Computed values

We ran LAK on Al2Hf (P6/mmm) and found that its V/N is 17.7 Å3/atom.
We ran HSE06 hybrid DFT on Al6AgSr (P4/mmm) (remark: doubtful: it includes the strain energy of another functional's geometry) and found that its formation energy from the elements is -0.17 eV atom⁻¹.
We ran r2SCAN+rVV10 on LiFeBr4 (I-4) (remark: doubtful: it relaxed to a cell whose proportions differ from the given one's by over 8%) and found that its formation energy from the elements is -1.23 eV atom⁻¹.
In the lab, MgSiAs2 (I-42d) shows a band gap of 1.83 eV. We ran DD-r2SCANH on chalcopyrite MgSiAs2 (I-42d) and found that its theoretical direct band gap is 1.954 eV.
We ran vdW-DF3-opt1 on MgAg2GeSe4 (I-4) (+1.6% uniaxial strain along [100]) and found that its strain energy Es is 0.404 meV atom⁻¹ and its longitudinal stress in uniaxial tension (+) or compression (−) is 0.386 GPa.
We ran DFT (PBEsol) on AgCNS (C2/c) and found that its mean electronic dielectric constant ε∞ is 5.065 and its orientationally averaged refractive index in the long-wavelength limit is 2.251.
We ran r2SCAN meta-GGA on hcp elemental rhodium (remark: doubtful) and found that its mean carrier speed at the Fermi energy is 3.894 10⁵ m/s.
When IrRu5Cr2 (I4/mmm) is calculated with PET-OMat-S (machine-learned potential) (remark: not the ground state; doubtful: the cell and its end members may not have kept one structure), the formation energy referenced to the Pm-3m phases of CrIr3 and CrRu3 is -15.48 meV atom⁻¹.
We ran AM05 on V2Ba2Se2OF2 (I4/mmm) (uniaxial strain ε = +1.5% along [100]) (remark: not the ground state) and found that its density of states N(E) averaged over approximately EF ± 0.2 eV is 0.530 states/eV per atom, its spin polarization ratio near the Fermi energy is 25.12 % and its maximum atom-resolved spin moment is 1.410 μB.
We ran MN12-SX on layered lithium niobite (uniaxial strain ε = +1% along [11-20]) and found that its theoretical direct band gap is 2.415 eV.
When Al3BN2P2 (P-4m2) is calculated with r2SCAN meta-GGA (remark: doubtful), the electron effective mass m* is 0.37 m0.
We ran r2SCAN meta-GGA on Y2PtAu (Fm-3m) and found that its bulk modulus is 108 GPa.
We ran r2SCAN meta-GGA on ordered In0.5Ga0.5P0.75Sb0.25 (Cmm2) and found that its V/N is 25.0 Å3/atom.
When Al3PSb2 (P3m1) is calculated with DFT (PBEsol), the theoretical Eg is 0.22 eV.
When BeCuAgSnTe4 (I-4) is calculated with PBEsol+D3(BJ), the density of states N(E) averaged over approximately EF ± 0.4 eV is 0.275 states/eV per atom.
We ran SevenNet-0+D3(BJ) (machine-learned potential) on ordered ZrGe0.5Si0.5O4 (C2/m) and found that its V/N is 10.8 Å3/atom.
We ran DFT (PBEsol) on TlRbS2 (P-6m2) and found that its θD from the mean sound velocity is 140.4 K.
We ran r2SCAN meta-GGA on Ag2AlGaS2Te2 (P1) and found that its formation energy from the elements is -0.56 eV atom⁻¹.
When Ca3SeSiC2 (Cmmm) is calculated with HSE06 hybrid DFT, the formation energy from the elements is -0.24 eV atom⁻¹.
When Al2GaIn3N6 (P3m1) is calculated with DFT (PBEsol), the theoretical Eg is 0.46 eV.
When NbW2VSi8 (P4/mmm) is calculated with DFT (PBEsol), the min. optical phonon freq. at Γ (imag. as negative) is 91.73 cm-1, the ab-plane electron-phonon resistivity at 300 K is 12.87 μΩ-cm, the phonon contribution to the c-axis resistivity at 300 K is 41.24 μΩ-cm, the electron-phonon mass enhancement parameter λ is 0.179 and the electronic MFP λe (T = 300 K) is 12.94 nm.
We ran PET-OMat-S (machine-learned potential) on Al5N2P2As (R3m) and found that its V/N is 16.8 Å3/atom.
When ordered Ga0.75Al0.25Sb0.25As0.75 (Amm2) is calculated with mBEEF (remark: doubtful: the gap is so narrow that the bands may be crossed or inverted), the theoretical Eg is 0.14 eV.
We ran DFT (PBEsol) on YMnIrGe2 (F222) and found that its V/N is 16.8 Å3/atom.
When Zn2NiCu (P4/mmm) is calculated with DFT (PBEsol), the density of states N(E) averaged over approximately EF ± 0.2 eV is 0.431 states/eV per atom, the mean carrier speed at the Fermi energy is 6.455 10⁵ m/s, the isotropically averaged Drude plasma energy is 7.284 eV, the ab-plane unscreened plasma frequency is 6.960 eV, the c-axis unscreened plasma energy is 7.893 eV and the direction-averaged resistivity scaling figure of merit (ρ0λ) is 7.133 10⁻¹⁶ Ω m².
When Cu5Ge (R32) (+0.8% biaxial strain in the (0001) plane) is calculated with DFT (PBEsol), the min. optical phonon freq. at Γ (imag. as negative) is 110.2 cm-1.
When 2H-tungsten(IV) sulfide (P63/mmc) (uniaxial strain ε = +2% along [11-20]) is calculated with PBEsol on HSE06 bands+SOC, the orientation-averaged electron mobility at 300 K is 288.5 cm² V⁻¹ s⁻¹, the electron mobility parallel to the applied stress at 300 K is 408.0 cm² V⁻¹ s⁻¹, the average μe perpendicular to the stress direction at T = 300 K is 228.7 cm² V⁻¹ s⁻¹, the isotropically averaged hole mobility (T = 300 K) is 1048 cm² V⁻¹ s⁻¹, the hole mobility parallel to the applied stress at 300 K is 1403 cm² V⁻¹ s⁻¹ and the average hole mobility perpendicular to the stress at 300 K is 871.1 cm² V⁻¹ s⁻¹.
When SnPbSi2Se6 (P312) is calculated with rVV10 (remark: without LO-TO splitting), the highest-frequency Γ mode without LO–TO splitting is 477 cm-1.
We ran HSE06 hybrid DFT on platinum disulphide (Fd-3m) and found that its theoretical direct band gap is 2.216 eV.
We ran DFT (PBEsol) on CdBaOSe (P63mc) and found that its single-crystal elastic constant C13 is 35.30 GPa, its single-crystal elastic constant C33 is 59.11 GPa, its single-crystal elastic constant C44 is 22.46 GPa, its Poisson's ratio (Hill) is 0.322, its isotropic aggregate VP is 3.681 km s⁻¹ and its polycrystalline transverse sound velocity is 1.887 km s⁻¹.
In experiments on Ru (P63/mmc), the bulk modulus is 320.8 GPa (300 K). When face-centered cubic elemental ruthenium is calculated with r2SCAN meta-GGA, the bulk modulus is 335 GPa.
When ordered SrS0.5Se0.5 (P4/mmm) is calculated with rSCAN (remark: doubtful: it includes the strain energy of another functional's geometry), the formation energy from the elements is -2.40 eV atom⁻¹.